Computed values

1. hexagonal Mn2SeTe (space group No. 187), (0001) in-plane biaxial strain of +0.8%: r2SCAN largest spin moment on one atom 4.261 μB
2. CrCl3 (chromium trichloride), 2D sheet: HSE06 largest spin moment on one atom 2.988 μB
3. hexagonal EuCo3Al2 (space group No. 191): PBE+U largest spin moment on one atom 6.700 μB
4. tetragonal CeAgCuGe2 (space group No. 119), (001) in-plane biaxial strain of +1%: PBEsol largest spin moment on one atom 0.721 μB
5. tetragonal La2MnO4 (space group No. 138): r2SCAN largest spin moment on one atom 4.390 μB
6. Eu2Ni12As4P3 (space group P-6): PBE+U largest spin moment on one atom 6.670 μB
7. monoclinic Ag2Mn9O19 (space group No. 12): r2SCAN largest spin moment on one atom 3.570 μB
8. cubic spinel CuRh2O4: PBEsol largest spin moment on one atom 0.227 μB; vs experimental value: CuRh2O4 (I41/amd): ordered moment = 0.56 μB (for Cu, reduced by quantum fluctuations, at 4 K, by neutron diffraction, on a powder)
9. LiPdVO4 (space group Imma): PBE+U largest spin moment on one atom 0.000 μB
10. orthorhombic V2GeO4F2 (space group No. 62): HSEsol largest spin moment on one atom 1.524 μB
11. monoclinic TlCrMn2O6 (space group No. 14): PBE+U largest spin moment on one atom 3.920 μB
12. cubic Ba2SrIrO6 (space group No. 225), under uniaxial strain of -2% in the [001] direction: PBEsol (remark: not the ground state) largest spin moment on one atom 0.000 μB, energy relative to the unstrained cell 5.036 meV/atom, uniaxial stress, positive in tension -4.910 GPa
13. trigonal CuCd5O6 (space group No. 157): PBEsol+D3(BJ) largest spin moment on one atom 0.553 μB
14. monoclinic BaCoNiF6 (space group No. 9): r2SCAN largest spin moment on one atom 2.770 μB
15. rhombohedral VCl3 (vanadium trichloride) (space group No. 148): r2SCAN+rVV10 (remark: not the ground state) largest spin moment on one atom 1.753 μB
16. Mn2SSe (space group P-6m2): LAK largest spin moment on one atom 4.143 μB
17. tetragonal Li2CrSe2 (space group No. 115): HSEsol largest spin moment on one atom 3.854 μB
18. ZrVS4 (space group P-3m1), +1% biaxial strain in the (0001) plane, other dimensions held: PBE+D3(BJ) largest spin moment on one atom 1.033 μB, energy relative to the unstrained cell 1.986 meV/atom, mean in-plane stress, positive in tension 1.588 GPa
19. orthorhombic Sc2CrAsP (space group No. 62): PBE largest spin moment on one atom 2.430 μB
20. trigonal MgCd2CoO4 (space group No. 156): PBEsol+U (remark: not the ground state) largest spin moment on one atom 2.661 μB
21. orthorhombic YReFe11 (space group No. 44): PBE largest spin moment on one atom 2.490 μB
22. monoclinic AsMnSe3 (space group No. 12): rev-vdW-DF2 largest spin moment on one atom 2.644 μB
23. rhombohedral InCrO3 (space group No. 161), (10-10) in-plane biaxial strain of +2%: vdW-DF2 largest spin moment on one atom 2.826 μB; vs experimental value: InCrO3 (Pnma): ordered moment = 2.5 μB (for Cr, at 1.5 K, by neutron diffraction, on a polycrystal)
24. CsFeZrO4 (space group Imm2): PBE+U largest spin moment on one atom 4.190 μB
25. Ce2NbVO8 (space group I-4): HSE03 largest spin moment on one atom 0.926 μB
26. rhombohedral BiFeO3 (space group R3c): PBEsol largest spin moment on one atom 3.389 μB; vs experimental value: ordered moment = 3.9 μB (for Fe, give or take 0.2, including the spin that spreads onto neighbouring oxygen, at 5 K, by inelastic neutron scattering, on a single crystal)
27. HfWTi2O8 (space group Imm2), -1.6% uniaxial strain along [010]: r2SCAN largest spin moment on one atom 1.152 μB, energy relative to the unstrained cell 3.463 meV/atom, uniaxial stress, positive in tension -5.993 GPa
28. CrFeCo4Ge2 (space group R-3m), +2% biaxial strain in the (0001) plane, other dimensions held: PBEsol largest spin moment on one atom 2.861 μB, mean in-plane stress, positive in tension 9.525 GPa
29. hexagonal Sc2Mn2N3Cl3 (space group No. 187): HSE06 largest spin moment on one atom 3.898 μB
30. Cr2O3 (space group R-3c), +1.2% shear strain between [11-20] and [1-100]: RPBE largest spin moment on one atom 2.457 μB; vs experimental value: unstrained Cr2O3 (corundum, R-3c): ordered moment = 2.8 μB (for Cr, neutron diffraction)
31. tetragonal CrF2 (chromium difluoride) (space group No. 136): r2SCAN+rVV10 (remark: not the ground state) largest spin moment on one atom 3.751 μB; vs experimental value: CrF2 (P21/c): ordered moment = 3.96 μB (for Cr, 4.2 K)
32. spinel CuV2S4, pressure: 4.5 GPa: HSEsol largest spin moment on one atom 1.534 μB